| compound | symmetry | system | method | remark | result | lab value |
|---|---|---|---|---|---|---|
| orthorhombic AgCuS | Cmcm, orthorhombic | - | PBEsol | - | average volume per atom 17.6 A^3/atom | volume = 18.00 Å³/atom (diffraction) |
| antiperovskite Sc3InC | Pm-3m, cubic | - | PBE | without LO-TO splitting | highest optical phonon frequency at Γ 433 cm^-1 | - |
| rhombohedral Sc3Ga3WO12 | R3, rhombohedral | - | optB86b-vdW | doubtful | hole effective mass (harmonic mean over directions) 2.763 mₑ | - |
| hexagonal Ti4ZnPbC2 | P-6m2, hexagonal | [11-20] axis strained uniaxially by -2% | PBE | - | E_strain 4.750 meV/atom; uniaxial normal stress (compression negative) -5.110 GPa | - |
| ScP2 | P6/mmm | - | LDA | - | average volume per atom 15.7 A^3/atom | - |
| orthorhombic TaVO5 | Pmn21, orthorhombic | - | PBE | - | a-axis lattice constant 3.756 Å; lattice parameter b 3.981 Å; c lattice constant 12.48 Å; D_calc 5.551 g/cm^3; avg. NN distance r_NN 1.788 Å; smallest first-neighbour distance of tantalum 1.831 Å | - |
| ThCr2Si2-type BaRu2As2 | - | - | revPBE | - | average volume per atom 22.4 A^3/atom | - |
| tetragonal Ba2ZrNbO6 | P4/mmm, tetragonal | ε = -4.5% along [001], all other strain components zero | PBE | - | avg. NN distance r_NN 2.198 Å; smallest first-neighbour distance of oxygen 1.952 Å; maximum first-shell O–neighbour separation r_max 2.085 Å | - |